Simulation summary

[PBE+D3(BJ)] Ga₂TeSe (P3m1), point defect As_Te (site 2 of 2), 1/8 substitution: calculated widest gap near the Fermi level = 0.215 eV, calculated gap between filled and empty levels = 0.000 eV; vs experiment: GaTe0.5Se0.5 (alloy, monoclinic, C2/m): band gap 1.8 eV (nanostructure, photoluminescence)
[r²SCAN] Rb₄GaVF₁₂ (P3̄m1), neutral point defect Oᵢ, supercell size: 36 atoms: calculated widest gap near the Fermi level = 1.260 eV, calculated gap between filled and empty levels = 1.260 eV